Computed values

compound & space group & system & theory & result & measured \\
\hline
In2GaAl2As5 & I-4m2 & - & PET-MAD-S 1.6 (machine-learned potential) & V/N 25 Å³/atom & - \\
ZrCd$_2$O$_4$ & Pbam & - & r2SCAN+D3(BJ)-ATM & ΔH$_f$ -2.3 eV atom⁻¹ & - \\
AuRbC$_2$ & P4/mmm & - & rMGGAC & calculated energy gap 2.4 eV & - \\
Ba2MgCdPt4In2 & C222 & - & PBEsol & mass density 10.23 g/cm3; average distance from each atom to its closest neighbor 2.835 Å; unit-cell parameter a 6.229 Å; lattice constant b 11.90 Å; lattice constant c 6.223 Å; mean interatomic distance between magnesium and its 4 nearest neighbouring atoms 2.707 Å & - \\
D019 Fe3Sn & P63/mmc & +1.2% biaxial strain in the (0001) plane & MACE-MPA-0 (machine-learned potential) & V/N 14 Å³/atom & unstrained Fe3Sn (P63/mmc): volume 13.98 Å³/atom (diffraction) \\
MgCd3STe3 & P3m1 & - & PBEsol & elastic stiffness constant C$_{13}$ 29.52 GPa; elastic stiffness constant C$_{33}$ 69.37 GPa; elastic stiffness constant C$_{44}$ 11.77 GPa; VRH Poisson's ratio 0.352; aggregate compressional wave velocity V$_P$ 3.435 km/s; speed of sound (shear waves, polycrystal) 1.640 km/s & - \\
Nb$_2$Ca$_4$Se$_9$ & P6$_3$/m & - & PBEsol & ΔH$_f$ -1.2 eV atom⁻¹ & - \\
AlB$_4$N$_5$ & I$\bar{4}$m2 & -2.25% biaxial strain in the (001) plane & PET-OMAD-S (machine-learned potential) & E(ε) − E(0) 14.93 meV atom⁻¹; mean in-plane stress σ$_∥$ (positive = tensile) -16.63 GPa & - \\
Cd3Hg2Zn3S8 & P3m1 & -2% biaxial strain in the (0001) plane & EV93 & calculated minimum direct energy gap 1.186 eV & - \\
ZnCa$_3$O$_4$ & Pm & - & r²SCAN & ΔH$_f$ -2.7 eV atom⁻¹ & - \\
rhombohedral NiMnLa$_2$O$_6$ & R$\bar{3}$ & - & PBEsol+DMFT & maximum long-time d-shell magnetic moment in the paramagnetic phase 2.957 Bohr magnetons; maximum instantaneous local moment of a d shell 3.145 Bohr magnetons & - \\
HfSc$_2$N$_2$ & R$\bar{3}$m & - & HSE03+SOC & calculated energy gap 0.0 eV & - \\
Rb2LiGaF6 & Fm-3m & - & r²SCAN & static k value 9 & - \\
Pt$_3$GeSe$_4$Te$_4$ & Cm & - & rVV10 & ΔH$_f$ -0.3 eV atom⁻¹ & - \\
SnBe$_2$SiP$_4$ & I$\bar{4}$ & - & HSE06 & calculated energy gap 1.6 eV & - \\
Co$_4$ZrMg & F$\bar{4}$3m & - & r²SCAN & mass density 7.204 g/cm3; average distance from each atom to its closest neighbor 2.562 Å; unit-cell parameter a 6.867 Å; mean bond length between the Co site and its 6 nearest neighbours 2.428 Å & - \\
AlMoTi$_2$ & Fm$\bar{3}$m & - & PET-OMat-S (machine-learned potential) & V/N 16 Å³/atom & - \\
PdTi & P4/nmm & - & PET-MAD-S 1.6 (machine-learned potential) & V/N 16 Å³/atom & PdTi (Pm-3m): volume 16.08 Å³/atom (diffraction) \\
RuCrNbTa & P4mm & - & r²SCAN & ΔH$_f$ -0.2 eV atom⁻¹ & - \\
MgSrO$_2$ & P3$_1$21 & - & HSE06 & V/N 15 Å³/atom & - \\
BaPdAlSi2 & I-4m2 & - & PBEsol & ΔH$_f$ -0.6 eV atom⁻¹ & - \\
AlGaBP$_3$ & Imm2 & - & MACE-MPA-0 (machine-learned potential) & Θ$_D$ (elastic) 468.4 K & - \\
ordered In₀.₅Al₀.₂₅Ga₀.₂₅S & P1 & - & r²SCAN & ΔH$_f$ -0.8 eV atom⁻¹ & - \\
BiKSe$_2$ & R3m & - & TASK & harmonic mean of the directional hole effective masses 1.372 m0 & - \\